Cs2Pd3USe6 (Fmmm): theory against experiment

### Volume
| source | value | notes |
|---|---|---|
| measured | 28.64 Å³/atom | 100 K, diffraction |
| r2SCAN+rVV10 | 28.9 Å³/atom | calculated |